Simulation summary

| formula | space group | system | method | remark | result | experiment |
|---|---|---|---|---|---|---|
| rhombohedral LaAlO3 | R-3c, No. 167 | F-vacancy pair (F_{O}–V_{Al}) | PBE0 | - | binding energy (positive if they attract) (F_O(+1) + v_Al(-3) → F_O–v_Al(-2)) 1.16 eV | - |
| Ba3Si4 | P42/mnm, No. 136 | (100) surface, top layer a half-occupied layer of Ba, then Si | DFT (r2SCAN) | The ionisation energy lies outside the usual range, so it may be wrong | outer atoms move out from slab middle (Ba) -0.24 Å | - |
| FeSiO3 | C2/c, No. 15 | - | r²SCAN+U | - | volume 11.2 Å³ per atom | FeSiO3 (Pbca): volume 10.94 Å³/atom (297 K, diffraction) |
| rutile GeO2 | - | H interstitial migration, q = +1 | CCSD(T) embedded in RPA+ | this method missed its lab check | migration barrier (along [0 0 1]) 0.78 eV | - |
| YBrF2 | R-3m, No. 166 | - | r²SCAN+rVV10 | - | volume 17.4 Å³ per atom | - |
| Sc4C2F3 | P-3m1, No. 164 | - | r²SCAN+rVV10 | - | layer thickness between outermost nuclei 10.24 Å; layer strain when freed 0.0 %; layer spacing in the crystal 12.46 Å; shortest contact between layers 2.92 Å | - |
| Sc2Se3 | C2/c, No. 15 | (010) surface, top layer ScSe2, then Sc2Se2 | DFT (r2SCAN) | - | surface energy 0.43 J/m² | - |
| beta-BeO | - | H interstitial, under the most favorable growth conditions for the defect | r²SCAN with HSE06 band edges | - | formation energy with Fermi level in mid gap 3.19 eV | - |
| MgCu2 | P63/mmc, No. 194 | neutral Cu vacancy, 2a site (0, 0, 0), Cu-rich conditions | DFT (r2SCAN) | - | unrelaxed formation energy 1.00 eV; change of net moment 0.0 μB | - |
| InGaZnO4 | P2/m, No. 10 | Ga-N pair (Ga_{Zn}–N_{O}), ordered alloy | hybrid DFT (HSE06) | - | transition level above valence band (+1/0) 1.38 eV; transition level below conduction band (+1/0) 1.61 eV | - |
| GaCrNbO6 | P42nm, No. 102 | - | DFT (r2SCAN) | - | nearest neighbours (Cr–O) 1.89 Å; nearest neighbours (Ga–O) 1.95 Å; nearest neighbours (Nb–O) 1.95 Å | - |
| C5H10ErNO8 | P21, No. 4 | (101) surface, top layer O (out of NO2), then 2 O (out of C2H5O2), a half-occupied layer of H, C, C2H5 (out of C2H5O2), NO (out of NO2) and 2 O, from the bulk band edges | r²SCAN+rVV10 | 4f levels left out | electron affinity 2.73 eV | - |
| Ag2BeSnSe4 | I-42m, No. 121 | Be-site Li | r²SCAN+rVV10 with HSE06 band edges | - | transition level above valence band (0/-1) 0.13 eV; transition level below conduction band (0/-1) 0.59 eV | - |
| LiNbO3-type MgSnO3 | - | (11-20) surface, top layer O, then 2 O | DFT (r2SCAN) | - | calculated gap at face 1.78 eV | - |
| Sr2MgBiSb | Cmc21, No. 36 | H interstitial | r²SCAN+rVV10 with HSE06 band edges | - | transition level above valence band (+1/-1) 0.32 eV; transition level below conduction band (+1/-1) 0.85 eV | - |
| SmPt2Si2 | P4/nmm, No. 129 | (101) surface, top layer a half-occupied layer of Sm, then PtSi | DFT (r2SCAN) | - | work function 3.09 eV | - |